First-principles data

DFT-HSE06 predicts that SnPb4SeTe4 (C2/m) has a volume of 33 Å³/atom.

vdW-DF2 predicts that Pt4AlGa3Ge4 (P-43m) has a volume of 20 Å³/atom.

DFT-HSE06 predicts that Hf3ZrN4 (Cmmm) has a volume of 12 Å³/atom.

DFT-PBEsol gives LuO3 (Cmcm) ((001) in-plane biaxial strain of +1%) a volume of 11 Å³/atom.

r2SCAN+SOC predicts that CdInGaSe2Te2 (C2) has a volume of 31 Å³/atom.

HISS gives NbTiZnIn (P4mm) a volume of 17 Å³/atom.

DFT (LDA) predicts that Pd5Al (P4/mmm) has a volume of 14 Å³/atom.

PET-MAD-S 1.6+D3(BJ) (machine-learned potential) gives Al2PAs (P-4m2) (P = 4 GPa) a volume of 20 Å³/atom.

DFT (LDA) predicts that AlGa4P4Sb (R3m) has a volume of 21 Å³/atom.

HISS predicts that Ba3NAs (P6_3/mmc) has a volume of 30 Å³/atom.

In experiments on CdTe (F-43m) at ambient pressure, the volume is 34.01 Å³/atom (diffraction). PET-OMAD-S (machine-learned potential) gives wurtzite CdTe (P63mc) (at 2 GPa) a volume of 33 Å³/atom.

MS2 gives BaSrAuAg (F-43m) a volume of 30 Å³/atom.

r2SCAN+D3(BJ) predicts that Sr2LuBiO6 (Fm-3m) has a volume of 15 Å³/atom.

DFT-r2SCAN predicts that Ti8PbGe3 (Imm2) (P = 2.5 GPa) has a volume of 16 Å³/atom.

PET-MAD-S 1.6+D3(BJ) (machine-learned potential) gives BaCu2GeSe4 (I222) ((001) in-plane biaxial strain of +1.5%) a volume of 26 Å³/atom.

DFT (LDA) predicts that Cs2MoOF5 (I4mm) (-2.4% biaxial strain in the (001) plane) has a volume of 18 Å³/atom.

optB88-vdW gives Li3InAl2Se6 (I-4) a volume of 25 Å³/atom.

WC predicts that NaAgGa2Te4 (I-4) has a volume of 32 Å³/atom.

PET-MAD-S 1.6 (machine-learned potential) predicts that Sc6In4AlGa (I4/mmm) has a volume of 21 Å³/atom.

DFT-PBEsol gives nickel carbide (Ni3C) (R-3c) (uniaxial strain ∥ [11-20]: +2%) a volume of 10 Å³/atom.

DFT-r2SCAN predicts that Zn3Cd2In2S8 (F222) has a volume of 23 Å³/atom.

DFT-PBEsol gives Mg2ZnO3 (Pmmm) a volume of 9 Å³/atom.

DFT-PBEsol gives ZrMnCoGe (F-43m) a volume of 13 Å³/atom.

DFT-PBEsol predicts that SnSi5 (Imm2) (uniaxial strain ∥ [001]: -4.5%) has a volume of 22 Å³/atom.